{"compound": "RbDy₂Ag₃Te₅", "space_group": "Cmcm", "method": "r2SCAN+rVV10", "volume per atom [Å3/atom]": 30.0, "observed": "volume 30.39 Å³/atom (293 K, diffraction)"}
{"compound": "LaHfCo₆B₄", "space_group": "Pmmm", "method": "DFT (r2SCAN)", "volume per atom [Å3/atom]": 10.8}
{"compound": "MgO", "space_group": "Pm-3m", "method": "DFT (r2SCAN)", "volume per atom [Å3/atom]": 9.0, "observed": "MgO (Fm-3m): volume 9.34 Å³/atom (296 K, diffraction)"}
{"compound": "Cu₂ZnGeTeS₃", "space_group": "Cm", "method": "DFT (r2SCAN)", "volume per atom [Å3/atom]": 20.5}
{"compound": "La₄Mo₂O₁₁", "space_group": "P4₂/n", "method": "DFT (r2SCAN)", "volume per atom [Å3/atom]": 14.1}
{"compound": "Ba₂Sr(BO₃)₂", "space_group": "C2/m", "method": "DFT (r2SCAN)", "volume per atom [Å3/atom]": 14.7}
{"compound": "ScMnGe", "space_group": "P-62m", "method": "DFT (r2SCAN)", "volume per atom [Å3/atom]": 17.3}
{"compound": "RuSi₂", "space_group": "Cmce", "method": "DFT (r2SCAN)", "volume per atom [Å3/atom]": 13.9}
{"compound": "Mn₃Co₄Al", "space_group": "I4/mmm", "method": "DFT (r2SCAN)", "volume per atom [Å3/atom]": 11.4}
{"compound": "arcanite (K₂SO₄)", "method": "DFT (r2SCAN)", "volume per atom [Å3/atom]": 15.3, "observed": "volume 15.22 Å³/atom (100 K, diffraction)"}
{"compound": "Nb₂CrB₂", "space_group": "P4/mbm", "method": "DFT (r2SCAN)", "volume per atom [Å3/atom]": 11.4}
{"compound": "MgNiGe2O6", "space_group": "R3", "method": "r2SCAN+U", "volume per atom [Å3/atom]": 9.7}
{"compound": "Ba₂MgO₃", "space_group": "Fddd", "method": "DFT (r2SCAN)", "volume per atom [Å3/atom]": 17.9}
{"compound": "Li₃SbSe₄", "space_group": "I4̄2m", "method": "DFT (r2SCAN)", "volume per atom [Å3/atom]": 25.3}
{"compound": "AgIn₃As₂S₂", "space_group": "P4̄m2", "method": "r2SCAN+rVV10", "volume per atom [Å3/atom]": 26.1}
{"compound": "La₂Cu₂Pb", "space_group": "Cmmm", "method": "DFT (r2SCAN)", "volume per atom [Å3/atom]": 24.9}